First-principles data

- tungsten disulfide (WS₂), ultrathin sheet, biaxial in-plane strain ε = +1.5%: DFT-HSE06 (remark: doubtful: the step to a band edge, which was taken from another method's bands, may not hold here) calculated VBM–CBM gap 1.99 eV
- BaSrZr2O6 in Amm2: HSE06@PBE calculated VBM–CBM gap 5.15 eV
- petedunnite (CaZnSi₂O₆), +1.5% [100]/[010] shear strain: DFT-r2SCAN calculated VBM–CBM gap 4.98 eV
- SrHfO3 in P4/mbm: HSE06@PBE calculated VBM–CBM gap 5.53 eV; vs expt.: SrHfO3 (cubic perovskite, Pm-3m): band gap = 6.1 eV
- BaAg₂S₂ in P3̄m1: GW (G₀W₀@PBEsol) calculated VBM–CBM gap 1.59 eV
- ordered Ga₀.₂₅Al₀.₇₅N in P4̄3m, +2% equibiaxial strain in (001), other strain components zero: HSE06@PBE calculated VBM–CBM gap 4.22 eV; vs expt.: Ga0.25Al0.75N (alloy, wurtzite, P63mc): band gap = 5.25 eV (film, 300 K, deep-UV photoluminescence)
- SnGeSb2Te5 in Cm: DFT (LDA) calculated VBM–CBM gap 0.00 eV
- SrPbTi₂O₆ in Pmm2, +4.5% [001]/[100] shear strain: HSEsol calculated VBM–CBM gap 3.42 eV; vs expt.: Pb0.5Sr0.5TiO3 (alloy): optical gap = 3.55 eV (film)
- wurtzite zinc oxide in P6₃mc: TPSS calculated VBM–CBM gap 0.77 eV; vs expt.: band gap = 3.2 eV (bulk)
- α-quartz SiO2 in P3221: DFT-HSE06 calculated VBM–CBM gap 7.67 eV; vs expt.: band gap = 9.0 eV (quartz, approximate)
- PbZrO3 in Amm2: DFT-HSE06 calculated VBM–CBM gap 3.69 eV
- SiGe5N8 in Pm, -0.75% uniaxial strain along [001]: HSE06@PBE calculated VBM–CBM gap 4.08 eV
- SnPtSe₄, ultrathin sheet: DFT-PBEsol calculated VBM–CBM gap 0.80 eV
- SrMg₂N₂ in P3̄m1, -3.6% equibiaxial strain in (0001), other strain components zero: PBE0 calculated VBM–CBM gap 3.77 eV
- In₃B₂N₅ in R3m: DFT-HSE06 calculated VBM–CBM gap 1.38 eV
- zinc-blende ZnSe: RPBE+D3 calculated VBM–CBM gap 1.45 eV; vs expt.: band gap = 2.82 eV